First-principles data

DFT-r2SCAN run on YLuCl6, 2D sheet finished: minimum optical phonon frequency ω_min at the Γ point (imaginary modes negative) = 58.77 1/cm
DFT-r2SCAN run on layered perovskite Li2SrTa2O7 (space group I4/mmm), lattice parameters set to Li2CaTa2O7 values finished: reciprocal of the direction-averaged inverse hole effective mass = 1.512 m0
PET-OMat-S (machine-learned potential) run on InFe3O6 (space group R3) (remark: without LO-TO splitting) finished: top zone-centre optical mode = 614 1/cm
DFT-PBEsol run on BaNiSe2 (space group R-3m), +1% equibiaxial strain in (0001) finished: atomic volume = 23.7 Å³ per atom
PBE+rVV10L run on Sr5Cd4Al (space group P4/mmm) finished: atomic volume = 32.3 Å³ per atom
MACE-MPA-0 (machine-learned potential) run on L12 TiPt3 (space group Pm-3m), +2.4% biaxial strain in the (001) plane, other dimensions held finished: minimum optical phonon frequency ω_min at the Γ point (imaginary modes negative) = 99.27 1/cm
DFT-HSE06 run on half-Heusler ZrPdSn, -0.75% equibiaxial strain in (111) finished: calculated electronic band gap = 0.63 eV
HSE06@PBE run on BeBrCl (space group Pbam), uniaxially strained by -3% along [001] finished: calculated electronic band gap = 6.86 eV
rev-vdW-DF2 run on GaAlBN3 (space group P3m1) finished: reciprocal of the direction-averaged inverse hole effective mass = 0.756 m0
DFT-PBEsol run on NiMn (space group Amm2), external pressure of 5 GPa finished: electronic density of states near the Fermi level (within about 0.4 eV) = 1.277 states/eV per atom, maximum local spin moment = 1.738 μ_B
PET-OMAD-S (machine-learned potential) run on PbBi (space group C2/m) (remark: doubtful: it relaxed to a cell whose proportions differ from the given one's by over 8%) finished: atomic volume = 32.9 Å³ per atom
DFT-r2SCAN run on LaYAl2O6 (space group I-42m) (remark: doubtful) finished: reciprocal of the direction-averaged inverse hole effective mass = 1.127 m0
PET-OMat-S (machine-learned potential) run on Fe2CoPt (space group R3m) finished: ΔE_f = 0.02 eV per atom
DFT-r2SCAN run on ordered GeS0.5Se0.5 (space group Pmc21) finished: calculated minimum direct band gap = 1.314 eV [lab value: GeS0.5Se0.5 (alloy, Pnma): smallest direct gap = 1.38 eV (polarised absorption and photoreflectance)]
SevenNet-0 (machine-learned potential) run on InGaAlN3 (space group P3m1) finished: bulk modulus = 163 GPa
DFT-PBEsol run on HfTaGe2 (space group P4/mmm) finished: ΔE_f = -0.29 eV per atom